We ran revPBE on fcc gold and found that its density of states within about 0.2 eV of the Fermi level is 0.296 states/eV per atom, its mean Fermi velocity is 13.21 10⁵ m/s, its shear modulus (Hill average) is 17.74 GPa, its Young's modulus (Hill average) is 50.83 GPa, its elastic constant C11 is 140.2 GPa and its elastic constant C12 is 119.2 GPa. When it is measured, the shear modulus is 27 GPa (fcc), the Young's modulus is 79 GPa (fcc, 293 K, annealed), the C11 is 192.44 GPa (single crystal, 296.5 K) and the C12 is 163 GPa (single crystal, 300 K).
We ran r²SCAN on Ti$_{4}$Hf$_{2}$CN (P-3m1, #164) (on the lattice of Ti4V2CN) and found that its density of states within about 0.2 eV of the Fermi level is 0.631 states/eV per atom.
When AlIn$_{2}$GaN$_{2}$As$_{2}$ (P2, #3) is calculated with GGA-PBE, the density of states within about 0.2 eV of the Fermi level is 0.153 states/eV per atom.
We ran PBE+D3(BJ) on hafnium ditelluride (P-3m1, #164) and found that its density of states within about 0.2 eV of the Fermi level is 0.301 states/eV per atom and its mean Fermi velocity is 5.071 10⁵ m/s.
We ran DFT-LDA on InGaAsSb (P3m1, #156) and found that its density of states within about 0.2 eV of the Fermi level is 0.100 states/eV per atom.
We ran WC on PtNi$_{3}$Ge$_{2}$Si$_{2}$ (Pm, #6) and found that its density of states within about 0.2 eV of the Fermi level is 0.335 states/eV per atom.
We ran BLYP on CrMoN$_{2}$ (P3m1, #156) (-1.5% biaxial strain in the (0001) plane) and found that its density of states within about 0.2 eV of the Fermi level is 0.516 states/eV per atom.
We ran GGA-PBE on ZrTi2NiSi4 (Pm) and found that its density of states within about 0.2 eV of the Fermi level is 0.574 states/eV per atom.
When MgCu$_{2}$SiO$_{4}$ (P-3m1, #164) is calculated with PBE+U+D3(BJ) (remark: doubtful), the density of states within about 0.2 eV of the Fermi level is 0.321 states/eV per atom.
When TiMo$_{3}$N$_{4}$ (P-3m1, #164) (+2% biaxial strain in the (0001) plane, other dimensions held) is calculated with DFT-LDA, the density of states within about 0.2 eV of the Fermi level is 0.433 states/eV per atom, the energy relative to the unstrained cell is 18.27 meV/atom and the mean in-plane stress, positive in tension is 15.46 GPa.
When Pb$_{4}$As (I4/mmm, #139) is calculated with GGA-PBE, the density of states within about 0.2 eV of the Fermi level is 0.496 states/eV per atom.
We ran WC on Mn$_{2}$OS (P-6m2, #187) (at 10 GPa) and found that its density of states within about 0.2 eV of the Fermi level is 0.610 states/eV per atom, its mean Fermi velocity is 2.756 10⁵ m/s, its spin polarisation near the Fermi level is -60.55 % and its largest spin moment on one atom is 2.169 μB.
When Re$_{2}$Zn (I4/mmm, #139) (on the lattice of Re2Al) is calculated with GGA-PBE, the density of states within about 0.2 eV of the Fermi level is 0.500 states/eV per atom and the mean Fermi velocity is 4.645 10⁵ m/s.
We ran vdW-DF2 on B11 TiAg (P4/nmm) (at 3 GPa) (remark: doubtful) and found that its density of states within about 0.2 eV of the Fermi level is 0.544 states/eV per atom and its mean Fermi velocity is 3.319 10⁵ m/s.
We ran GGA-PBEsol on Ti4InAlC2 (P-6m2) (+1.5% biaxial strain in the (0001) plane) and found that its density of states within about 0.2 eV of the Fermi level is 0.319 states/eV per atom, its energy relative to the unstrained cell is 6.690 meV/atom and its mean in-plane stress, positive in tension is 5.008 GPa.
We ran GGA-PBE on ordered W$_{0.75}$Mo$_{0.25}$ (P2/m, #10) and found that its density of states within about 0.2 eV of the Fermi level is 0.496 states/eV per atom, its mean Fermi velocity is 7.255 10⁵ m/s, its Drude plasma energy (mean over directions) is 7.468 eV and its resistivity times mean free path, ρλ (mean over directions) is 7.967 10⁻¹⁶ Ω m².
We ran GGA-PBEsol on CaMnSe3 (I4/m) (remark: not the ground state; doubtful: the cell's symmetry or starting geometry may have kept it from a lower structure) and found that its density of states within about 0.2 eV of the Fermi level is 0.339 states/eV per atom and its largest spin moment on one atom is 3.311 μB.
When PbSn (Pm-3m, #221) is calculated with r²SCAN, the density of states within about 0.2 eV of the Fermi level is 0.587 states/eV per atom.
When W$_{2}$MoSi$_{6}$ (Immm, #71) is calculated with GGA-PBE, the density of states within about 0.2 eV of the Fermi level is 0.091 states/eV per atom.
We ran GGA-PBEsol on NbMo (Pm-3m, #221) and found that its density of states within about 0.2 eV of the Fermi level is 0.568 states/eV per atom, its mean Fermi velocity is 8.653 10⁵ m/s, its shear modulus (Hill average) is 87.73 GPa, its Young's modulus (Hill average) is 233.9 GPa, its Drude plasma energy (mean over directions) is 8.528 eV and its resistivity times mean free path, ρλ (mean over directions) is 6.211 10⁻¹⁶ Ω m².
We ran LDA (VWN) on HfW (Pm-3m, #221) (+0.8% biaxial strain in the (110) plane) and found that its density of states within about 0.2 eV of the Fermi level is 1.550 states/eV per atom and its mean Fermi velocity is 5.066 10⁵ m/s.
We ran GGA-PBE on ordered Hf$_{0.25}$Ti$_{0.75}$Si (Pm, #6) and found that its density of states within about 0.2 eV of the Fermi level is 0.301 states/eV per atom.
We ran GGA-PBE on L10 NiFe and found that its density of states within about 0.2 eV of the Fermi level is 0.634 states/eV per atom, its mean Fermi velocity is 4.849 10⁵ m/s, its spin polarisation near the Fermi level is -51.41 % and its largest spin moment on one atom is 2.828 μB. As measured, NiFe (alloy, Fm-3m) has an ordered moment of 2.6 μB (for Fe, neutron diffuse scattering).
When NiAl$_{7}$ (P-6m2, #187) (+0.75% biaxial strain in the (0001) plane) is calculated with GGA-PBE, the density of states within about 0.2 eV of the Fermi level is 0.390 states/eV per atom.